According to r2SCAN meta-GGA, NaLaSe2 in R-3m has an enthalpy of formation of -2.03 eV/atom.

At the r2SCAN meta-GGA level, Rb4Mg4Bi3As in #107 (remark: doubtful) shows a directional harmonic mean hole mass ⟨1/mh*⟩⁻¹ of 0.481 m_0.

At the r2SCAN meta-GGA level, Mg2Cd4ZnSe7 in #160 shows a unit-cell edge length a of 4.247 Å and a c lattice constant of 73.11 Å.

According to MS-B86bl, neutral Mn on the Hf site (Mn_Hf) in Hf2MnPd9 in #123 (24 atoms/cell) has a N(E) within ~0.4 eV of EF of 0.688 states/eV per atom, a degree of spin polarisation around EF of 5.53 %, a cell spin magnetic moment of 13.54 Bohr magnetons and a maximum local spin moment of 4.160 Bohr magnetons.

According to HSE06 hybrid DFT, Ca3NiMnO6 in R-3c (remark: not the ground state) has a computed Eg of 4.07 eV.

According to r2SCAN meta-GGA, MgCuAgTiS4 in I-4 has a single-crystal elastic constant C33 of 83.59 GPa, a single-crystal elastic constant C44 of 22.72 GPa, a mixing enthalpy with respect to I-4 MgAg2TiS4 and I-4 MgCu2TiS4 of 0.010 meV/atom, a Poisson's ratio (Voigt–Reuss–Hill average) of 0.384, a longitudinal acoustic velocity (polycrystalline average) of 5.020 km/s and a S-wave velocity of the polycrystalline material of 2.177 km/s.

At the N12-SX level, Rb5NaO2Te in P4/mmm shows a computed largest spacing between adjacent energy levels near the Fermi level of 1.757 eV and a computed electronic gap between occupied and empty levels of 1.757 eV.

According to OFR2, a neutral Cu vacancy in BeCu2Cl4 in I-42m (35-atom cell, from the pure elements) (remark: doubtful: it includes the strain energy of another functional's geometry) has an energy of formation of -0.32 eV.

According to DFT (PBEsol), Sn6Se3S2 in #12 has an enthalpy of formation of -0.34 eV/atom.

According to r2SCAN+D4, a Si substitutional on P (Si_P) (site 2 of 2) in B7N5P2 in #160 (Si doping level: 12.5%) (remark: doubtful: the k-mesh, or the interpolation on it, may be too coarse) has a N(E) within ~0.4 eV of EF of 0.068 states/eV per atom.

At the DFT (PBEsol) level, the (311) surface of Ni in Fm-3m (11.5 Å film) shows a γ_surf of 2.72 J m-2. Measurements on Ni (Fm-3m) find a mean surface energy of 1.81 J/m² (solid-vapor, at the melting point).

At the HSE06 hybrid DFT level, NiRhAl4 in #123 shows a computed Eg of 0.00 eV.

According to r2SCAN meta-GGA, MgAu2Ga in #194 has a unit-cell edge length a of 4.379 Å, a c lattice constant of 8.698 Å, a crystallographic density Dx of 11.22 g cm⁻³, an average nearest-neighbor distance ⟨dNN⟩ of 2.707 Å and a closest atom–atom distance of 2.647 Å. As measured, it has a = 4.402, c = 8.54 Å (297 K, X-ray diffraction).

At the rMS-RPBEl level, NbSnS2Se2 in #12 shows a N(E) within ~0.4 eV of EF of 0.307 states/eV per atom.

According to r2SCAN meta-GGA, a neutral K-site vacancy (V_K) in potassium uranate (K2UO4) in #139 (35 atoms/cell) has a computed largest spacing between adjacent energy levels near the Fermi level of 2.116 eV and a computed electronic gap between occupied and empty levels of 0.000 eV.

According to HISS, Y3AsTe2 in #164 has a N(E) within ~0.4 eV of EF of 0.410 states/eV per atom.

At the DFT (PBEsol) level, the (11-20) surface plane of potassium azide (KN3) in #166 (10.3 Å thick) shows a γ_surf of 0.17 J m-2.

At the MACE-MPA-0 (machine-learned potential) level, the (001) surface plane of SrBiAs in #63 (10.8 Å thick) shows a γ_surf of 0.37 J m-2.

According to HSE06 hybrid DFT, the (11-20) surface plane of Hf2AlC MAX phase (8.1 Å thick) (remark: doubtful: it includes the strain energy of another functional's geometry) has a γ_surf of 2.50 J m-2.

According to HSE06 hybrid DFT, Rb3Tl3Cl2Br4 in #8 has a mixing enthalpy with respect to P-3m1 Tl3ClBr2 and P-3m1 Rb3ClBr2 of -2.232 meV/atom.

According to r2SCAN meta-GGA, the (11-20) surface plane of LaCu2P2 in #164 (7.9 Å thick) has a WF of 3.91 eV.

According to vdW-DF-C09, a neutral Ta-site vacancy (V_Ta) in ZrTi2TaGe2 in #99 (24-atom supercell, referenced to the pure elements) (remark: doubtful: it includes the strain energy of another functional's geometry) has an energy of formation of 2.92 eV.

According to r2SCAN meta-GGA, the (100) surface plane of Cr3Al4 in #139 (6.0 Å thick) (remark: doubtful) has a computed Eg of 0.00 eV.

At the PET-OMat-S (machine-learned potential) level, the (110) surface plane of ZnGa4Al5 in #10 (4.1 Å thick) shows a γ_surf of 0.60 J m-2.

According to DFT-LDA, a 2D sheet of plumboselite (Pb3SeO5) (number of layers: 1) has an ionization energy of 5.74 eV.

According to r2SCAN+rVV10, the (11-20) surface plane of V6WO12 in #148 (8.9 Å thick) has an ionization energy of 3.75 eV.

According to r2SCAN meta-GGA, an Au substitutional on Ag (Au_Ag) (site 2 of 3) in Pd3Ag5 in #65 (1 out of 20) has a ΔE_sub of -0.18 eV.

According to r2SCAN meta-GGA, RuFeIrSi in #216 has a N(E) within ~0.2 eV of EF of 0.529 states/eV per atom, an average electron speed at the Fermi level of 2.754 10⁵ m/s, a degree of spin polarisation around EF of -65.34 % and a maximum local spin moment of 3.328 Bohr magnetons.

At the MACE-MPA-0 (machine-learned potential) level, the (010) surface of MgSbSe2I in C2/m (4.0 Å film) shows a γ_surf of 0.16 J m-2.

According to r2SCAN meta-GGA, a Hf substitutional on Y (Hf_Y) in YCoSi in #129 (1 out of 8) has a ΔE_sub of 0.31 eV.

At the r2SCAN meta-GGA level, Sc3As2Te in #12 shows a bulk modulus B of 82 GPa.

According to HSE06 hybrid DFT, a Pt substitutional on Ti (Pt_Ti) in ramsdellite titanium dioxide (1 out of 8) has a computed largest spacing between adjacent energy levels near the Fermi level of 3.534 eV and a computed electronic gap between occupied and empty levels of 3.534 eV. As measured, undoped TiO2 (phase not stated) has a band gap of 3.03 eV (300 K).